DFT results

[PBE+D3(BJ)] Mo3ReS8 (P-6m2), at 1.5 GPa: cell length a = 3.131 Å, unit-cell edge length c = 23.62 Å, density ρ = 6.049 g/cm^3, average distance from each atom to its closest neighbor = 2.394 Å, smallest first-neighbour distance of sulfur = 2.393 Å, largest S–ligand distance in the first coordination shell = 2.395 Å
[PBEsol] Fe2Se3O9 (P63/m) (remark: not the ground state; doubtful): hole eff. mass (directional harmonic avg.) = 3.439 m0
[rev-vdW-DF2] TaPtTe4 (P2/m): electronic DOS in a window of about ±0.2 eV centered on the Fermi energy = 0.615 states/eV per atom
[PBE] K2TlIn (F-43m), -2.4% uniaxial strain along [110]: volume = 34.2 Å³/atom
[HSE06] AsSbSeTe2 (Cm) (remark: doubtful: the step to a band edge, which was taken from another method's bands, may not hold here): calculated bandgap = 0.00 eV
[rev-vdW-DF2] gamma-GeTe (Pnma), +2% biaxial strain in the (001) plane: volume = 27.9 Å³/atom; vs experiment: unstrained GeTe (Fm-3m): volume 27.16 Å³/atom (diffraction)
[PBEsol] Sc2In3AlN6 (Pm), +2% strain along [100], no Poisson relaxation (remark: doubtful): hole eff. mass (directional harmonic avg.) = 0.768 m0
[rVV10] FeSi2 (P4/mmm) (remark: without LO-TO splitting): highest phonon wavenumber at q = 0 (without LO–TO splitting) = 533 cm^-1
[PBEsol] Ir2AlSi2 (P-3m1): density ρ = 10.60 g/cm^3, average distance from each atom to its closest neighbor = 2.406 Å, cell length a = 4.126 Å, unit-cell edge length c = 4.966 Å, average of the 11 shortest interatomic distances from the Ir site = 2.637 Å
[LDA] YPtSn (F-43m): calculated bandgap = 0.00 eV
[B3LYP] NiWO4 (P2/c), +3% uniaxial strain along [100], other dimensions held (remark: not the ground state): calculated bandgap = 3.64 eV; vs experiment: unstrained NiWO4 (wolframite, P2/c): band gap 2.97 eV
[EAM (force field)] Fe2CoNi (R3m): incompressibility = 140 GPa